## Ru2GeSi in P21, monoclinic, uniaxially strained by +0.8% along [010]
HSE06@PBE results
remark: doubtful: the step to a band edge, which was taken from another method's bands, may not hold here
calculated bandgap: 0.23 eV
lab value: unstrained RuSi0.5Ge0.5 (alloy, P213): band gap = 0.2 eV (electrical transport)

## Ti5C2N3 in R-3m, rhombohedral, (0001)-plane biaxial strain: -3%, cell clamped out of plane
DFT (PBEsol) results
calculated bandgap: 0.00 eV

## In2Ga2SSe3 in P3m1, -1.5% biaxial strain in the (0001) plane, other dimensions held
HSE06@PBE results
calculated bandgap: 1.38 eV

## AlB3N4 in Pmm2
PBE0@PBE results
calculated bandgap: 5.31 eV

## hafnium zirconate (HfZrO4) in P-4m2, tetragonal, at 2 GPa
HSE06@PBE results
calculated bandgap: 6.28 eV

## Al-Cu compound AlCu in P-6m2, hexagonal
DFT (PBEsol) results
calculated bandgap: 0.00 eV
lab value: AlCu (C2/m): band gap = 0 eV (metallic, no gap)

## CsAlSeTe in Fmmm, orthorhombic, ε = +3% along [010], all other strain components zero
optB88-vdW results
calculated bandgap: 2.21 eV

## TaPtSe4 in P2/m, at 3 GPa
PBE+D3(BJ) results
calculated bandgap: 0.00 eV

## 4H-SiC in P63mc, started as P63mc
HSE06 hybrid DFT results
calculated bandgap: 3.17 eV
lab value: band gap = 3.2 eV (4H, 298 K)

## tin(II) oxide (SnO) in Pmn21, orthorhombic
HSE06@PBE results
calculated bandgap: 2.04 eV
lab value: SnO (P4/nmm): band gap = 0.7 eV (indirect, optical absorption)

## MgInSe2I in P2/m
HSE06@PBE results
calculated bandgap: 1.18 eV

## NaZnF3 in Pnma, +1.5% biaxial strain in the (001) plane
HSE06@PBE results
calculated bandgap: 6.32 eV

## InBP2 in P-4m2, tetragonal
HSE06@PBE results
calculated bandgap: 0.78 eV

## Cd2SeTe in R3m, rhombohedral, (0001) plane strained biaxially by +3%
DFT (PBE) results
calculated bandgap: 0.36 eV

## HgCd3S2Se2 in P3m1, +2% biaxial strain in the (0001) plane
HSE06@PBE results
calculated bandgap: 1.11 eV

## marshite (copper monoiodide), (111) plane strained biaxially by -2.25%
PBE0 results
calculated bandgap: 2.91 eV
lab value: unstrained CuI (F-43m): band gap = 2.95 eV

## Lu2GaAlO6 in R3
PBEsol+U results
calculated bandgap: 4.05 eV

## BiTaTe4 in Pmn21, +1.6% biaxial strain in the (001) plane
DFT (PBE) results
calculated bandgap: 0.00 eV

## calcium subnitride (Ca2N) in R-3m, rhombohedral
rSCAN results
calculated bandgap: 0.00 eV

## PbBi2Nb2O9 in I4/mmm, at 8 GPa
PBE+D3(BJ) results
calculated bandgap: 1.36 eV
lab value: PbBi2Nb2O9 (Cmc21): optical gap = 2.88 eV (at an unstated temperature, by diffuse reflectance, on a powder)

## CuPt-ordered GaAlAs2 in R3m, rhombohedral, at 1.5 GPa
GW (G₀W₀@PBEsol) results
calculated bandgap: 1.60 eV

## CsSnClI2 in Pmmm, orthorhombic, ε = -1.5% along [010], all other strain components zero
revPBE results
calculated bandgap: 1.80 eV

## BiSbSe3, two-dimensional structure
GLLB-SC results
calculated bandgap: 1.39 eV

## Pt3Ni3GeSi2 in Pm
r2SCAN+rVV10 results
calculated bandgap: 0.00 eV

## Co-Mn compound CoMn in Pm-3m, cubic
WC results
calculated bandgap: 0.00 eV

## Al2AsSb in R3m, rhombohedral, shear strain of +4.5% between the [1-100] and [0001] directions
HSE06@PBE results
calculated bandgap: 1.16 eV

## GeSi4 in R3m, rhombohedral, uniaxially strained by -0.75% along [11-20]
DFT (PBE) results
calculated bandgap: 0.54 eV
lab value: Si0.8Ge0.2 (alloy, amorphous): optical gap = 1.62 eV (film, hydrogenated (a-Si1-xGex:H), glow discharge)

## cadmium zinc sulfide (Cd3ZnS4) in P3m1, trigonal, (0001) plane strained biaxially by +2.4%
DFT (PBE) results
calculated bandgap: 1.40 eV

## aluminum gallium oxide (AlGaO3) in R3c, rhombohedral, (11-20) plane strained biaxially by -1%
HSE06@PBE results
calculated bandgap: 5.80 eV
lab value: AlGaO3 (alloy, R-3c): band gap = 6.45 eV (film, XPS energy-loss onset)

## scandium indium aluminum nitride (Sc2In3Al3N8) in Cmm2, orthorhombic, shear strain of +1.5% between the [100] and [001] directions
HSE06 hybrid DFT results
calculated bandgap: 2.62 eV

## Fe-Co-Pd compound FeCo2Pd in C2/m, monoclinic
DFT (PBEsol) results
calculated bandgap: 0.00 eV

## gallium sesquioxide (Ga2O3) in C2/c, monoclinic, at the lattice parameters of Al2O3
PBE0@PBE results
calculated bandgap: 5.23 eV
lab value: unstrained Ga2O3 (C2/m): band gap = 4.8 eV